DFT results

[DFT-r2SCAN] Nb2La5O12 (C2/m): r.m.s. amplitude of vibration of lanthanum parallel to the a axis at 298 K = 0.069 Å, root mean square displacement (RMSD) of La along the crystallographic b axis at 298 K = 0.072 Å, rms vibrational amplitude of lanthanum in the c direction at 298 K = 0.069 Å, r.m.s. amplitude of vibration of niobium parallel to the a axis at 298 K = 0.061 Å, root mean square displacement (RMSD) of Nb along the crystallographic b axis at 298 K = 0.068 Å, rms vibrational amplitude of niobium in the c direction at 298 K = 0.072 Å
[DFT-r2SCAN] trirutile TiLi2F6: average volume per atom = 11 Å3/atom; vs experiment: volume 10.64 Å³/atom (diffraction)
[DFT-r2SCAN] PtSrSi (P213): unscreened plasma frequency = 2.7 eV, rms electron speed at EF = 0.62 ×10⁶ m/s, ħω_ln = 16 meV, root-mean-square phonon energy ħω_2 weighted by electron–phonon coupling = 24 meV, Eliashberg function moment 2∫ω α²F(ω) dω = 94 meV², phonon energy at which the cumulative electron-phonon coupling λ(ω) reaches half its total = 15 meV
[r2SCAN+U] Mn3Mg8O11 (R-3m): phonon free energy Fph(50 K) = 67 meV/atom, phonon free energy Fph(100 K) = 67 meV/atom, phonon free energy Fph(200 K) = 61 meV/atom, phonon free energy Fph(298 K) = 48 meV/atom, phonon free energy Fph(600 K) = -28 meV/atom, phonon free energy Fph(1000 K) = -184 meV/atom